DFT results

1. lanarkite (Pb2SO5), In on the Pb site (In_Pb) (5-fold site), x_In = 25%: HSE06@PBE theoretical widest gap near the Fermi level 1.217 eV, theoretical gap between filled and empty levels 1.177 eV, net spin moment of the cell 1 μB, largest spin moment on one atom 0.285 μB
2. In2GaAlN4 (space group #156), neutral missing Ga atom (v_Ga), 32 atoms/cell: GGA-PBEsol theoretical widest gap near the Fermi level 0.376 eV, theoretical gap between filled and empty levels 0.000 eV
3. 2H-CuAlO2 (space group P63/mmc), neutral Al-on-Cu antisite, 32-atom cell: PBE0 theoretical widest gap near the Fermi level 1.195 eV, theoretical gap between filled and empty levels 0.715 eV
4. Y2TaNbO8 (space group C2), Ba substituting for Y (site 2 of 2), 1 in 4: GGA-PBE (remark: doubtful) theoretical widest gap near the Fermi level 3.776 eV
5. Bi3SbSe2Te4 (space group #8), neutral missing Se atom (v_Se) (site 2 of 2), 30 atoms/cell: r2SCAN+D3(BJ) theoretical widest gap near the Fermi level 0.310 eV, theoretical gap between filled and empty levels 0.310 eV
6. Li5NCl2 (space group #166), O on the N site (O_N), site fraction 1/4: PBE0 (remark: doubtful: the run may have ended in a false, metastable or unconverged electronic or spin state) theoretical widest gap near the Fermi level 3.406 eV, net spin moment of the cell 0.000 μB, largest spin moment on one atom 0.000 μB
7. ordered In0.5Al0.5P (space group #115): r2SCAN+rVV10 theoretical widest gap near the Fermi level 1.849 eV, theoretical gap between filled and empty levels 1.849 eV; vs measured: In0.5Al0.5P (alloy, F-43m): smallest direct gap 2.61 eV (film, 6e+17 carriers per cm³, p-type cladding layer in laser structure, photoreflectance)
8. HfO2 (space group Pca21): HSEsol theoretical widest gap near the Fermi level 6.004 eV, theoretical gap between filled and empty levels 6.004 eV; vs measured: HfO2 (phase not stated): band gap 5.65 eV (indirect)
9. ordered ZnS0.5Se0.5 (space group #115), As on the S site (As_S), site fraction 1/8: GGA-PBE theoretical widest gap near the Fermi level 1.170 eV, theoretical gap between filled and empty levels 0.000 eV
10. Al2AsSb (space group P-4m2), Te substituting for As, 1 in 8: PBE+D3 theoretical widest gap near the Fermi level 0.841 eV, theoretical gap between filled and empty levels 0.000 eV
11. Li2TaNbO6 (space group #146): GGA-PBE theoretical widest gap near the Fermi level 3.635 eV, theoretical gap between filled and empty levels 3.635 eV
12. O3-type sodium thiochromite, neutral missing S atom (v_S), 28 atoms/cell: LDA (remark: doubtful) theoretical widest gap near the Fermi level 0.397 eV
13. ordered In0.5Ga1.5O3 (space group #8): HSE06@PBE theoretical widest gap near the Fermi level 3.651 eV, theoretical gap between filled and empty levels 3.651 eV; vs measured: In0.5Ga1.5O3 (alloy): band gap 4.55 eV (film)
14. Pb3ZrTi2O9 (space group #6), neutral missing Pb atom (v_Pb) (8-fold site), 30 atoms/cell: PBE0 (remark: doubtful) theoretical widest gap near the Fermi level 2.629 eV
15. ordered W0.75Mo0.25Se2 (space group #44), neutral missing Se atom (v_Se) (site 2 of 4), 24 atoms/cell: r2SCAN0 theoretical widest gap near the Fermi level 1.852 eV, theoretical gap between filled and empty levels 1.852 eV
16. molybdic anhydride (space group #52), neutral O self-interstitial (O_i), 32 atoms/cell: GGA-PBEsol theoretical widest gap near the Fermi level 1.334 eV, theoretical gap between filled and empty levels 1.334 eV; vs measured: undoped MoO3 (orthorhombic layered, Pnma): band gap 3.0 eV
17. ordered Sn0.5Ge0.5O2 (space group #65): PBE0@PBE theoretical widest gap near the Fermi level 3.507 eV, theoretical gap between filled and empty levels 3.507 eV
18. PbCaTi2O6 (space group Pmm2): HSE03 theoretical widest gap near the Fermi level 3.639 eV, theoretical gap between filled and empty levels 3.639 eV
19. lead zirconate titanate 50/50 (space group #6), neutral missing O atom (v_O) (next to 2 Zr), 30 atoms/cell: AM05 theoretical widest gap near the Fermi level 1.356 eV, theoretical gap between filled and empty levels 0.680 eV
20. silicon(IV) oxide (space group #119), Ag on the Si site (Ag_Si) (site 1 of 2), x_Ag = 10%: GGA-PBEsol theoretical widest gap near the Fermi level 3.614 eV, theoretical gap between filled and empty levels 0.034 eV; vs measured: undoped SiO2 (phase not stated): band gap 9.0 eV (300 K)
21. Pb2AlNbO6 (space group #123), neutral Al self-interstitial (Al_i), 30 atoms/cell: GGA-PBEsol theoretical widest gap near the Fermi level 0.836 eV, theoretical gap between filled and empty levels 0.000 eV
22. Ge5Si (space group #156), As on the Si site (As_Si) (site 2 of 2), site fraction 1/6: HSEsol (remark: doubtful: the moment doesn't fit the electron count, so bands are partly filled on this k-mesh) theoretical widest gap near the Fermi level 0.204 eV, theoretical gap between filled and empty levels 0.000 eV, net spin moment of the cell 0.502 μB, largest spin moment on one atom 0.033 μB
23. 15R-SiC (space group R3m), Al substituting for Si (site 3 of 5), 6.67% Al: r²SCAN theoretical widest gap near the Fermi level 2.288 eV, theoretical gap between filled and empty levels 0.000 eV; vs measured: undoped SiC (15R, R3m): band gap 3.0 eV (indirect)
24. GaS (space group P63mc): PBEsol+D3(BJ) theoretical widest gap near the Fermi level 1.418 eV, theoretical gap between filled and empty levels 1.418 eV; vs measured: GaS (P63/mmc): band gap 2.55 eV (derivative of transmittance and reflectance spectra)